hexagonal ordered Ba0.5Sr0.5O (P6_3/mmc)
functional: PBE
E_form: -2.54 eV/atom

TbGa (Cmcm)
functional: PBE
E_form: -0.63 eV/atom

IrSiS (Pc)
functional: r²SCAN+rVV10
E_form: -0.69 eV/atom

orthorhombic lithium calcium phosphide LiCaP7 (P2_12_12_1)
functional: r²SCANh
E_form: -0.46 eV/atom

trigonal potassium sodium palladium carbide KNaPdC2 (P3m1)
functional: r2SCAN
E_form: -0.01 eV/atom

tetragonal calcium platinum germanide CaPt4Ge2 (I4/mcm), nonmagnetic calculation
functional: r2SCAN
E_form: -0.61 eV/atom

orthorhombic cesium potassium telluride CsKTe3 (Pmmm)
functional: PBE
E_form: -0.72 eV/atom

trigonal strontium nickel nitride Sr8NiN (P-3m1)
functional: r2SCAN
E_form: -0.18 eV/atom

TmZrPd4Sn2 (P4/mmm)
functional: PBE
E_form: -0.81 eV/atom

BaPd2Bi2 (P4/nmm)
functional: r²SCAN+rVV10
E_form: -0.70 eV/atom

tetragonal manganese iridium germanide MnIrGe (P4/nmm)
functional: r2SCAN
E_form: -0.36 eV/atom

ScRu2Si2 (Pbcm), no spin
functional: r2SCAN
E_form: -0.85 eV/atom

LaPdSb (P63/mmc), no spin
functional: PBE
E_form: -1.13 eV/atom

cubic HfBiBaRbO6 (F-43m)
functional: r2SCAN
E_form: -2.45 eV/atom

orthorhombic intermetallic CoGa3 (Pnma)
functional: PBE
E_form: -0.21 eV/atom
observed: CoGa3 (P42/mnm): formation enthalpy = -117.6 kJ/mol (powder, 298 K, direct synthesis calorimetry)

monoclinic intermetallic Y8Th3Co6Cd2 (Cm)
functional: r2SCAN
E_form: -0.08 eV/atom

hexagonal titanium vanadium antimonide TiVSb (P6_3/mmc)
functional: r2SCAN
E_form: -0.31 eV/atom

NaMn2Si2 (I4/mmm)
functional: r2SCAN
E_form: -0.12 eV/atom

hexagonal lithium strontium arsenide LiSrAs (P-62m)
functional: PBE
E_form: -1.01 eV/atom

V3Co2P (Fd-3m)
functional: r2SCAN
E_form: -0.37 eV/atom

monoclinic lithium yttrium bismuth iodide Li2YBiI6 (Pm)
functional: r²SCAN+D4
E_form: -1.23 eV/atom

RhCu3Al4 (Im-3m)
functional: r2SCAN
E_form: -0.47 eV/atom

NaCuHf2Se5 (Cmcm)
functional: r²SCAN+rVV10
E_form: -1.33 eV/atom

orthorhombic WSF4 (Pca2_1)
functional: r²SCAN+U+rVV10
E_form: -2.23 eV/atom

monoclinic potassium molybdenum sulfide K2Mo3S13 (Cm)
functional: r2SCAN
E_form: -0.70 eV/atom

monoclinic vanadium molybdenum oxide VMo3O6 (Pc)
functional: r2SCAN
E_form: -2.03 eV/atom

tetragonal strontium chromium oxide SrCrO2 (P4/mmm)
functional: PBE0
E_form: -2.45 eV/atom

Hg2IBr3 (R-3)
functional: r²SCAN+rVV10
E_form: -0.44 eV/atom

triclinic potassium sodium gold oxide KNaAu2O4 (P-1)
functional: r²SCAN+rVV10
E_form: -0.90 eV/atom

monoclinic magnesium niobium nitride Mg2NbN3 (Cc)
functional: r2SCAN
E_form: -1.22 eV/atom

cubic rubidium sodium cobalt hydride Rb2NaCoH6 (Fm-3m)
functional: PBE
E_form: -0.18 eV/atom

cubic strontium carbide SrC2 (Pa-3)
functional: PBE
E_form: 0.04 eV/atom
observed: SrC2 (I4/mmm): formation enthalpy = -75 kJ/mol, or -0.259 eV/atom (298 K)